Q: What does GW (G₀W₀@HSE06) give for Mg1 P2 Zn2 (P-3m1)?
A: The calculated min. direct gap is 2.374 eV.

Task: estimate the SevenNet-l3i5 (machine-learned potential) result for Ga3 In1 P2 Sb2 (Pm).
Answer: minimum optical phonon frequency ω$_{min}$ at the Γ point (imaginary modes negative) 39.55 1/cm

Q: What does DFT (LDA) give for Cs2 P2 Sn1 (Ibam)?
A: The electron effective mass m* is 0.78 m₀.

Q: What does hybrid DFT (HSE06) give for C1 Hf4 N3 (P-3m1)?
A: The density of electronic states g(E) within roughly 0.2 eV on either side of the Fermi level is 0.186 states/eV per atom.

Task: estimate the r2SCAN+D3(BJ) result for S4 V1 W1 (Amm2).
Answer: cell volume per atom 18 Å³/atom

Task: estimate the DFT (r2SCAN) result for Cu1 Gd1 O2 (R-3m).
Answer: maximum spin magnetic moment on a single atom 6.916 Bohr magnetons

Q: What does DFT (PBEsol) give for Al2 As2 Bi1 Ga1 (Cm) (remark: without LO-TO splitting)?
A: The highest optical phonon frequency at Γ is 349 1/cm.

Q: What does DFT (PBEsol) give for Ag1 Cl4 Li3 (R3m) ((0001)-plane biaxial strain: -1%)?
A: The minimum optical phonon frequency ω$_{min}$ at the Γ point (imaginary modes negative) is 22.63 1/cm, the one-third of the trace of the high-frequency dielectric tensor is 2.890, the orientationally averaged refractive index in the long-wavelength limit is 1.700 and the refractive index difference n$_{e}$ − n$_{o}$ is -0.006.

Q: What does DFT (r2SCAN) give for S5 Se3 Sn3 Ti1 (R3m)?
A: The electron effective mass m* is 0.53 m₀.

Task: estimate the DFT (r2SCAN) result for Ge1 Si4 Sn1 (Imm2).
Answer: cell volume per atom 23 Å³/atom

Q: What does DFT (PBEsol) give for C4Nb7Mo (P3m1)?
A: The longitudinal sound velocity v$_{l}$ (polycrystalline) is 6.845 km s⁻¹, the transverse sound velocity v$_{t}$ of the polycrystalline aggregate is 3.603 km s⁻¹ and the Θ$_{D}$ (elastic) is 502.4 K.

Task: estimate the rSCAN result for ordered Sr$_{0.8}$Ba$_{0.2}$Te (I4/mmm).
Answer: calculated min. direct gap 2.026 eV

Task: estimate the DFT (r2SCAN) result for Pb2SnSSe2 (P-3m1) (+2% biaxial strain in the (10-10) plane).
Answer: E$_{strain}$ 5.993 meV per atom and average in-plane stress (tensile positive) 1.697 GPa

Task: estimate the hybrid DFT (HSE06) result for Cu1 Sr2 (Fm-3m) (using the Sr$_{2}$Rh cell parameters) (remark: doubtful: the average over energy may be far from the value at the Fermi level itself, and can even change the other way).
Answer: density of electronic states g(E) within roughly 0.2 eV on either side of the Fermi level 0.747 states/eV per atom

Q: What does DFT (PBEsol) give for CoPt3 (R-3m)?
A: The cell volume per atom is 14 Å³/atom.
In experiments on CoPt3 (Pm-3m), the volume is 14.06 Å³/atom (diffraction).

Task: estimate the PET-MAD-S 1.6 (machine-learned potential) result for Se1 Te2 Zn3 (P6$_{3}$mc).
Answer: bulk modulus 51 GPa

Task: estimate the vdW-DF3-opt1 result for CaF$_{2}$ (calcium difluoride) (Fm-3m) (remark: without LO-TO splitting).
Answer: highest optical phonon frequency at Γ 328 1/cm
When CaF2 (Fm-3m) is measured, the highest zone-centre phonon is 320 cm⁻¹ (fluorite, Raman spectroscopy).

Task: estimate the MACE-MPA-0 (machine-learned potential) result for N3 O4 Si2 Y3 (I-4m2).
Answer: cell volume per atom 11 Å³/atom

Task: estimate the vdW-DF2 result for La1 P1 Se1 Sr1 (R3m).
Answer: calculated E$_{g}$ 1.2 eV

Q: What does DFT (PBEsol) give for Ag1 Hf2 In1 (P4/mmm)?
A: The directionally averaged resistivity–mean free path product is 11.77 10⁻¹⁶ Ω m², the ρλ figure of merit for basal-plane transport is 9.790 10⁻¹⁶ Ω m², the c-axis resistivity scaling figure of merit (ρ$_{0λ}$) is 19.79 10⁻¹⁶ Ω m², the isotropic Poisson ratio (VRH) is 0.316, the longitudinal sound velocity v$_{l}$ (polycrystalline) is 3.886 km s⁻¹ and the transverse sound velocity v$_{t}$ of the polycrystalline aggregate is 2.016 km s⁻¹.

Task: estimate the DFT (LDA) result for F1 Nb1 O4 Zr1 (P222$_{1}$) (remark: doubtful: it includes the strain energy of another functional's geometry).
Answer: formation energy per atom -3.5 eV atom⁻¹

Q: What does r2SCAN+rVV10 give for MgY2Ni (Cmmm)?
A: The cell volume per atom is 23 Å³/atom.

Q: What does hybrid DFT (HSE06) give for In3AlSb2As2 (C2)?
A: The calculated E$_{g}$ is 0.8 eV.

Task: estimate the DFT (r2SCAN) result for Al3 As3 In1 P1 (Pmm2).
Answer: minimum optical phonon frequency ω$_{min}$ at the Γ point (imaginary modes negative) 62.28 1/cm, one-third of the trace of the high-frequency dielectric tensor 8.702 and orientationally averaged refractive index in the long-wavelength limit 2.950

Q: What does MS-PBEl give for As1 Ga4 N3 (P3m1) ((10-10)-plane biaxial strain: +3%)?
A: The calculated E$_{g}$ is 0.0 eV.

Q: What does hybrid DFT (HSE06) give for LaIrGa3 (Fmm2)?
A: The density of electronic states g(E) within roughly 0.4 eV on either side of the Fermi level is 0.464 states/eV per atom.

Q: What does PET-OMat-S (machine-learned potential) give for Al1 Mn1 Ni2 (Fm-3m)?
A: The minimum optical phonon frequency ω$_{min}$ at the Γ point (imaginary modes negative) is 165.2 1/cm.

Q: What does PET-OMat-S (machine-learned potential) give for Al2 In2 P3 Sb1 (Amm2)?
A: The formation energy per atom is -0.3 eV atom⁻¹.

Task: estimate the SOGGA11 result for Al2 Au2 S1 Se3 (C2) (remark: doubtful: it relaxed to a cell whose proportions differ from the given one's by over 8%; without LO-TO splitting).
Answer: highest optical phonon frequency at Γ 379 1/cm

Task: estimate the hybrid DFT (HSE06) result for L12 Ni$_{3}$Pd.
Answer: cell volume per atom 13 Å³/atom

Q: What does DFT (PBEsol) give for Pd5 Ti3 (P4/mmm) ((110)-plane biaxial strain: +0.8%) (remark: without LO-TO splitting)?
A: The highest optical phonon frequency at Γ is 261 1/cm.

Task: estimate the DFT (LDA) result for Au2 Co1 Ni1 Sn8 (I4/mmm).
Answer: density of electronic states g(E) within roughly 0.4 eV on either side of the Fermi level 0.504 states/eV per atom